Calculated properties

Ba4Rh2Au2CN (I4/mmm, tetragonal); r2SCAN+SOC (remark: doubtful: it includes the strain energy of another functional's geometry); ΔE_f -0.56 eV per atom
NiWO4 (P2/c, monoclinic); r²SCAN (remark: not the ground state); ΔE_f -1.99 eV per atom; vs expt.: formation enthalpy -1128 kJ/mol (298 K)
MgTi3Ru4 (R-3m, rhombohedral), -1% equibiaxial strain in (0001); r²SCAN; unit cell dimension a 4.306 angstrom; cell parameter along the c axis 21.35 angstrom; ρ 8.318 g/cm^3; mean NN distance 2.610 angstrom; min. Ru–1NN distance 2.590 angstrom; distance from Ru to its farthest first-shell neighbor 3.038 angstrom
CrB-type NbB (Cmcm, orthorhombic), +1.5% equibiaxial strain in (001); PBEsol; cell volume per atom 11.5 Å³/atom; vs expt.: unstrained NbB (Cmcm): volume 11.39 Å³/atom (diffraction)
Sc4Au3Cu (P4/mmm, tetragonal); PBEsol; cell volume per atom 18.4 Å³/atom
MgPd6In (P4/mmm, tetragonal); PET-OMAD-S (machine-learned potential); elastic tensor component C44 75.33 GPa; Poisson's ratio (Voigt–Reuss–Hill average) 0.377; speed of sound (longitudinal, polycrystalline) 4.396 km s⁻¹; transverse elastic wave velocity in the polycrystal 1.954 km s⁻¹; Debye temperature (elastic) 264.6 K
MnFe8Co2Ni (Pmm2, orthorhombic), same cell size and shape as MnFe8Pt2Ni; HSE12; DOS within ~0.4 eV of E_F 0.284 states/eV per atom; spin polarization ratio near the Fermi energy -41.03 %; maximum local spin moment 3.822 μ_B
Cu4SnSb (P4mm, tetragonal); r²SCAN; compression modulus 103 GPa
MnPd2Al4 (R-3m); PET-OMat-S (machine-learned potential); cell volume per atom 15.2 Å³/atom
CaV2In4 (I4/mmm, tetragonal); r²SCAN (remark: not the ground state); ΔE_f -0.15 eV per atom
HfSn3O8 (Cmmm, orthorhombic), -1.5% equibiaxial strain in (100); PBEsol; unit cell dimension a 6.804 angstrom; b lattice parameter 6.678 angstrom; cell parameter along the c axis 6.331 angstrom; ρ 7.649 g/cm^3; mean NN distance 2.048 angstrom; min. Hf–1NN distance 2.041 angstrom
Cu3IrCd8 (Pm-3m, cubic); BEEF-vdW (remark: without LO-TO splitting); ω_max(Γ) 152 1/cm
Ta6Pt7 (R-3m); PBEsol; elastic tensor component C33 478.2 GPa; elastic tensor component C44 35.28 GPa; Poisson's ratio (Voigt–Reuss–Hill average) 0.357
W2TiMoSe8 (P3m1, trigonal); HSE06 (remark: doubtful: the smearing may have much effect on the result); calculated band-gap energy 0.15 eV
C12H14Ru (P212121), at 3 GPa; r2SCAN+D3(BJ); distance from H to its farthest first-shell neighbor 1.098 angstrom; volume change -12.92 %
C3H6N8 (P-1, triclinic), under an applied pressure of 0.5 GPa; HSE06+D3(BJ); calculated E_g^dir 5.255 eV
CrNi2Al3 (P4/mmm), +1% biaxial strain in the (001) plane; MACE-MPA-0 (machine-learned potential) (remark: not the ground state); strain energy 0.662 meV atom⁻¹; average in-plane stress (tensile positive) 0.863 GPa
KLaTi2O6 (Amm2, orthorhombic); PBEsol (remark: doubtful); electron band mass 0.60 m0
HgPb4Se5 (R-3m, rhombohedral); PBEsol (remark: doubtful: the gap is so narrow that the bands may be inverted); directionally averaged hole effective mass (harmonic mean) 0.279 m0
Pt3Ni3Ge4 (Cm, monoclinic), under an applied pressure of 10 GPa; r²SCAN; DOS within ~0.2 eV of E_F 0.387 states/eV per atom
Co4AgNi (P-6m2, hexagonal); MS-B86bl; calculated band-gap energy 0.00 eV
Ag4WO5 (I4/m, tetragonal), -1% equibiaxial strain in (001); PET-OMat-S (machine-learned potential); cell volume per atom 14.5 Å³/atom
ordered Ba0.5Sr0.5Co2P4 (P4/mmm, tetragonal), +3% equibiaxial strain in (001); SevenNet-l3i5 (machine-learned potential); cell volume per atom 17.6 Å³/atom
Ba2PtCoSb2 (P-6m2, hexagonal); r²SCAN (remark: doubtful; without LO-TO splitting); ω_max(Γ) 179 1/cm
Ba2HfOS3 (Immm, orthorhombic); revTPSS; directionally averaged hole effective mass (harmonic mean) 0.628 m0
CuInBr4 (I-4, tetragonal); optB88-vdW (remark: doubtful: it relaxed to a cell whose proportions differ from the given one's by over 8%); cell volume per atom 30.4 Å³/atom
Cu2CrSe4 (I-42m); r2SCANh; calculated band-gap energy 0.78 eV
BeCd2Te3 (Cmc2_1, orthorhombic); PET-OMAD-S+D3(BJ) (machine-learned potential); ΔE_f -0.27 eV per atom
Y3ScPt4Ag4 (Cm), +1.2% uniaxial strain along [100]; PET-MAD-S 1.6 (machine-learned potential); cell volume per atom 19.8 Å³/atom
CoPt2Ni9 (P4/mmm, tetragonal); MS-B86bl (remark: doubtful: it includes the strain energy of another functional's geometry); ΔE_f -0.06 eV per atom
AuInGeSe2S2 (C2), -0.8% uniaxial strain along [100]; HSE06; electron band mass 0.17 m0
Rh2ZnCoBi8 (I4/mmm, tetragonal); PBEsol; DOS within ~0.4 eV of E_F 0.529 states/eV per atom